First-principles data

Q: What does DFT-r2SCAN give for dysprosium oxide chloride in R-3m?
A: The volume is 19.9 Å³/atom.

Task: estimate the HSEsol result for chalcopyrite zinc tin diphosphide in I-42d.
Answer: volume 22.2 Å³/atom

Task: estimate the DFT-r2SCAN result for In<sub>5</sub>Rh<sub>6</sub>Ta in Cmmm.
Answer: volume 16.4 Å³/atom

Q: What does DFT-r2SCAN give for LuPO4 in I41/a?
A: The volume is 10.4 Å³/atom.
As measured, LuPO4 (I41/amd) has a volume of 11.44 Å³/atom (298 K, diffraction).

Q: What does r2SCAN+rVV10 give for HgSeSn in Cmme?
A: The volume is 26.6 Å³/atom.

Q: What does DFT-r2SCAN give for As<sub>2</sub>Ba<sub>2</sub>Cd in Pmmn?
A: The volume is 32.9 Å³/atom.
Experimentally, As2Ba2Cd (Cmc21) has a volume of 32.18 Å³/atom (150 K, diffraction).

Task: estimate the DFT-HSE06 result for NiSnO3 in R32.
Answer: volume 11.1 Å³/atom

Task: estimate the HSEsol result for Cu11Hg6ZnSn5BTe24 in P1.
Answer: volume 28.7 Å³/atom